At the DFT (PBEsol) level, cubic HfHg2 (space group Fd-3m, #227) shows a mass per unit volume of 15.37 g/cc, a mean distance to the closest neighbouring atom of 2.970 Å, a unit cell dimension a of 7.943 Å and an average Hg-site bond length (6 nearest neighbors) of 2.808 Å.
At the DFT (PBE) level, CoPd (space group P4/mmm) shows a mass per unit volume of 10.33 g/cc and a mean distance to the closest neighbouring atom of 2.656 Å.
At the DFT (PBEsol) level, stannite Ag2CoSnS4 shows a mass per unit volume of 5.036 g/cc, a mean distance to the closest neighbouring atom of 2.315 Å, a unit cell dimension a of 5.443 Å, a unit cell dimension c of 11.61 Å and an average Co-site bond length (4 nearest neighbors) of 2.215 Å.
At the DFT (PBEsol) level, rhombohedral AlGaO3 (space group R3c, #161) shows a mass per unit volume of 5.273 g/cc, a mean distance to the closest neighbouring atom of 1.885 Å, a unit cell dimension a of 4.890 Å, a unit cell dimension c of 13.20 Å and an average Al-site bond length (6 nearest neighbors) of 1.923 Å.
Experiment gives RuAl (Pm-3m) a density of 7.95 g/cm³ (B2) and a = 2.992 Å (diffraction). At the DFT (PBE) level, B2 RuAl shows a mass per unit volume of 7.844 g/cc, a mean distance to the closest neighbouring atom of 2.602 Å, a unit cell dimension a of 3.004 Å and an average Al-site bond length (12 nearest neighbors) of 2.736 Å.
At the DFT (r2SCAN) level, monoclinic RuRhAl2 (space group P2/m, #10) (P4/mmm site ordering) shows a mass per unit volume of 8.116 g/cc and a mean distance to the closest neighbouring atom of 2.578 Å.
According to DFT (PBEsol), ZrSi2O (space group Cmmm) has a mass per unit volume of 4.657 g/cc, a mean distance to the closest neighbouring atom of 2.240 Å, a unit cell dimension a of 5.180 Å, a b lattice parameter of 6.657 Å, a unit cell dimension c of 6.758 Å and an average Si-site bond length (7 nearest neighbors) of 2.588 Å.
According to DFT (PBEsol), Zn2HgSn (space group Cm) has a mass per unit volume of 9.307 g/cc, a mean distance to the closest neighbouring atom of 2.696 Å, a unit cell dimension a of 5.868 Å, a b lattice parameter of 3.249 Å, a unit cell dimension c of 8.684 Å and a β angle of the conventional unit cell of 104.0 °.